aluminium oxychloride [#59] was studied in BEEF-vdW, with its ensemble's spread, where its E_f equals -2.41 eV/atom. Experimentally, AlOCl (Pmmn) has a formation enthalpy of -794.8 kJ/mol (powder, 298 K, solution calorimetry).

1T-zirconium disulfide [#164] was studied in rVV10, where its E_f equals -1.61 eV/atom. When it is measured, the formation enthalpy is -138 kcal/mol (298 K).

Within optB86b-vdW, ScNi [#221] is found to have an E_f of -0.54 eV/atom. When it is measured, the formation enthalpy is -89.3 kJ/mol (give or take 0.024, by direct synthesis calorimetry).

titanium(IV) chloride [#14] was studied in r²SCAN+D4, where its E_f equals -1.89 eV/atom.

Within HSE06+D3, UN [Fm-3m] is found to have an E_f of -1.57 eV/atom. Measurements on it find a formation enthalpy of -290.5 kJ/mol (calorimetry).

Within PBE+D3, Cs₂Ag₂TiS₄ [#132] is found to have an E_f of -1.02 eV/atom.

Within SCAN, gamma-CsPbI3 [Pnma] is found to have an E_f of -1.11 eV/atom. In experiments on it, the formation enthalpy is -538.9 kJ/mol (solution calorimetry in DMSO).

Within optB88-vdW, B2 TiRu [Pm-3m] is found to have an E_f of -0.78 eV/atom. Experiment gives it a formation enthalpy of -154 kJ/mol (by calorimetry).

Within vdW-DF-cx, B2 MgAg [Pm-3m] is found to have an E_f of -0.24 eV/atom. In experiments on it, the formation enthalpy is -37 kJ/mol, or -0.19 eV/atom.

1T-chromium ditelluride [#164] was studied in rVV10, where its E_f equals -0.12 eV/atom.

Within HSE06+D3, B11 ZrAg [#129] is found to have an E_f of -0.14 eV/atom.

alpha-sodium metavanadate was studied in PBE, where its E_f equals -2.33 eV/atom. In experiments on it, the formation enthalpy is -2.47 eV/atom (monoclinic, 298 K).

Within MS2, Ba₂SmInTe₅ [#36] is found to have an E_f of -1.38 eV/atom.

thio-LISICON Li₄GeS₄ was studied in LAK, where its E_f equals -1.23 eV/atom.

Ba₃V₄O₁₃ [#15] was studied in revPBE+D3, where its E_f equals -2.62 eV/atom.

Cu₃SbSe₃ [#62] was studied in HSE06, corrected for spin-orbit coupling, where its E_f equals -0.26 eV/atom. In experiments on it, the formation enthalpy is -164 kJ/mol (at 298 K, by electromotive force measurements).

C54-titanium disilicide was studied in SCAN, where its E_f equals -0.52 eV/atom. Experimentally, it has a formation enthalpy of -160 kJ/mol (mass spectrometry).

ZrI3 [Pmmn] was studied in r²SCAN0, where its E_f equals -1.24 eV/atom. In the lab, ZrI3 (phase not stated) shows a formation enthalpy of -397.48 kJ/mol (298 K).

Within revTPSS, fluorite thoria is found to have an E_f of -3.91 eV/atom. In the lab, ThO2 (Fm-3m) shows a formation enthalpy of -1227 kJ/mol (thorianite, cubic, 298 K).

W5Si3-type Cr₅Si₃ was studied in r²SCAN, where its E_f equals -0.19 eV/atom. Measurements on it find a formation enthalpy of -64 kcal/mol (298 K).

chromium(III) fluoride [#167] was studied in r²SCAN+D4, where its E_f equals -3.13 eV/atom. As measured, it has a formation enthalpy of -277 kcal/mol, or -3 eV/atom (298 K).

Within r²SCAN+rVV10, triclinic silver dimolybdate is found to have an E_f of -1.62 eV/atom.

Within B3LYP, minium (lead(II,IV) oxide) is found to have an E_f of -1.09 eV/atom. In experiments on Pb3O4 (P42/mbc), the formation enthalpy is -718.6 kJ/mol (298 K, Kubaschewski thermochemical tables).

Within optB86b-vdW, monoclinic hafnia [#14] is found to have an E_f of -3.70 eV/atom. In the lab, it shows a formation enthalpy of -1145 kJ/mol (298 K, Barin thermochemical tables).

Within BLYP, perovskite terbium manganite is found to have an E_f of -2.76 eV/atom.

AgSbO3 [Fd-3m] was studied in HSE06, corrected for spin-orbit coupling, where its E_f equals -1.01 eV/atom.

BaH2 [Pnma] was studied in LAK, where its E_f equals -0.66 eV/atom. Experiment gives it a formation enthalpy of -178.7 kJ/mol (single crystal, 298 K).

Within LDA, Na₂Mg(CO₃)₂ [#148] is found to have an E_f of -2.16 eV/atom.

α-BaZn2As2 [Pnma] was studied in r²SCANh, where its E_f equals -0.87 eV/atom.

yellow-phase CsSnI3 [Pnma] was studied in RPBE, where its E_f equals -0.96 eV/atom.

erlichmanite (osmium disulfide) was studied in HSE06+D3, where its E_f equals -0.65 eV/atom. Measurements on it find a formation enthalpy of -146.9 kJ/mol (cubic, 298 K).

WCl4 [C2/m] was studied in rev-vdW-DF2, where its E_f equals -1.02 eV/atom. When it is measured, the formation enthalpy is -443 kJ/mol, or -0.918 eV/atom (298 K).